DFT results

Calculations on β-MoSi₂ (P6₂22) with HSE06 hybrid DFT yield a calculated band-gap energy of 0.6 eV.
Calculations on a neutral Hf-on-Sn antisite (HfSn) (site 1 of 2) in HfSn₃O₈ (Cmmm) (24-atom simulation cell, with respect to the elemental phases) with DFT (PBEsol) (remark: doubtful: it includes the strain energy of another functional's geometry) yield a defect formation energy of -5.1 eV.
With r2SCAN meta-GGA, we obtain for the (11-20) surface of CuPt-ordered AlGaAs2 (R3m) (10.0 Å film) an E_vac − E_VBM of 5.4 eV.
Calculations on a 2D sheet of Bi₄S₃Te₃ (C2/m) (2L) with PBE+D3(BJ) yield a cleaving energy of 0.4 J m-2.
Calculations on a (100) slab of Nb₂As₃P (C2/m) (4.6 Å thick layer) with DFT (PBE) yield a γ_surf of 0.9 J m-2.
Calculations on MoSi2-type Ti2Pd (I4/mmm) with PET-OMat-S (machine-learned potential) yield a formation energy of -0.5 eV atom⁻¹.
Calculations on the (10-10) surface of La2Sn (P63/mmc) (19.7 Å film) with DFT (PBE) yield an electron work function of 3.2 eV.
Calculations on the (110) surface of RhAl3 (P4/mmm) (4.0 Å film) with WC yield a γ_surf of 1.7 J m-2.
With PET-OMAD-S (machine-learned potential), we obtain for neutral Li in an interstitial position (Liᵢ) in ZnGeP₂ (P-4m2) (32-atom simulation cell, with respect to the elemental phases) a defect formation energy of -0.6 eV.
Calculations on Pd (Fm-3m) with EAM (force field) yield a V/N of 15 Å³/atom. Measurements on it find a volume of 14.75 Å³/atom (diffraction).
Calculations on spinel Na₂WO₄ with DFT (PBE) yield a formation energy of -2.2 eV atom⁻¹. Measurements on it find a formation enthalpy of -1545 kJ/mol (reaction calorimetry).
Calculations on Mg replacing Sc (MgSc) (site 5 of 5) in InSc₅N₅Sb (P3m1) (site fraction 1/15) with r²SCAN+SOC (remark: doubtful: it includes the strain energy of another functional's geometry) yield a substitution energy of 2.6 eV.